Simulation summary

compound; symmetry; case; theory; computed band gap [eV]; experiment
(0 0 1) KSbSe2 surface; P2/c; slab thickness = 18.8 Å; PBE; 1.20; -
mercuric telluride; -; thin film exposing the (110) face, thickness of about 7 Å, with substitution of the outermost Te by Se; r²SCAN; 0.66; -
MoSSe; P63mc; sheet, 3 layers; PBE0@PBE; 1.42; MoSSe (P3m1): optical gap 1.78 eV (film, 1 layer, 0 K, photoluminescence of the neutral exciton)
K2ClBr; R-3m; (10-10) surface, 7.6 Å film; rSCAN; 3.27; -
molybdenum(IV) sulfide; -; 2D sheet; PBE; 1.68; -
PdNiSi2; P21/m; (001) surface, 5.9 Å film; r²SCAN; 0.00; -
(11-20) HgSbTe2 surface; P-6m2; slab thickness = 7.7 Å; LDA; 0.00; -
C40 vanadium disilicide; -; -; WC; 0.00; band gap 0 eV (a metal, no gap)
Ag2HgSiTe4; I-42m; -; PBEsol; 0.00; -
(11-20) TlBiSeTe surface; R3m; slab thickness = 8.7 Å; HSE06@PBE; 1.28; -
Ba2HfZrO6; P4/mmm; -; HSE06; 4.83; -
(11-20) PdNi surface; R-3m; slab thickness = 6.6 Å; LDA; 0.00; -
(1 1 0) LaSO surface; Cmce; slab thickness = 5.4 Å; revTPSS; 2.35; bulk LaSO (Cmce): band gap 2.56 eV (powder, diffuse reflectance)
ScGaAlN3; I4mm; (110) surface, 6.5 Å film; LDA; 1.49; -
ZnLa2P2Te; P-6m2; -; HSE06@PBE; 1.90; -
rhombohedral Sb2Te3; R-3m; sheet, 3 layers; HSE06; 0.57; bulk Sb2Te3 (R-3m): band gap 0.3 eV (300 K)
In2GaAl3As6; Cm; -; HSE06@PBE; 1.39; -
molybdite (molybdic oxide); -; 2D sheet, layer number N = 1; LDA; 1.44; bulk MoO3 (Pnma): optical gap 3.05 eV
(0 1 0) monoclinic zinc tungstate surface; -; slab thickness = 11.6 Å; HSE06@PBE; 4.83; -
(0 1 0) MgAgN surface; Pnma; slab thickness = 5.4 Å; vdW-DF-C09; 0.00; -
LiBiCl4; C2/m; -; HSE06; 3.72; -
CuPt-ordered InGaP2; R3m; (11-20) surface, 6.0 Å film; HSE06@PBE; 1.09; bulk Ga0.5In0.5P (CuPt-ordered, R3m): band gap 1.85 eV (298 K, ordered alloy, smallest gap observed)
Na2LiF3; P-3m1; (10-10) surface, 5.5 Å film; HSE06@PBE; 7.81; -
In9Al2GaAs12; Cm; -; PBE; 0.00; -